Calculated properties

RhPdO2 (R-3m) by r2SCAN meta-GGA -> lattice parameter a 3.036 Å, c-axis lattice parameter 18.09 Å, crystallographic density D_x 8.325 g cm⁻³, mean nearest-neighbour distance 2.005 Å, minimum first-shell distance around O 1.998 Å, maximum distance from O to its first-shell neighbors 2.027 Å [experimental value: a = 3.021, c = 18.083 Å (powder X-ray diffraction)]
Cu2ZnGeTe4 (I-4), -1% biaxial strain in the (001) plane by r2SCAN meta-GGA -> lattice parameter a 5.962 Å, c-axis lattice parameter 12.12 Å, crystallographic density D_x 5.976 g cm⁻³, mean nearest-neighbour distance 2.572 Å, minimum first-shell distance around Te 2.548 Å, maximum distance from Te to its first-shell neighbors 2.639 Å [experimental value: unstrained Cu2ZnGeTe4 (stannite, I-42m): density = 6.067 g/cm³ (300 K, X-ray)]